Nb5Ga3 (I4/mcm) by r²SCAN => volume 17 Å³ per atom [experiment: volume = 16.78 Å³/atom (diffraction)]
MgZr3N (Pm-3m, No. 221) by GGA-PBEsol => volume 18 Å³ per atom
YPd2Ge2 (I4/mmm) by r²SCAN => volume 18 Å³ per atom
CsSrAuHg3 (P3m1) by GGA-PBEsol => volume 32 Å³ per atom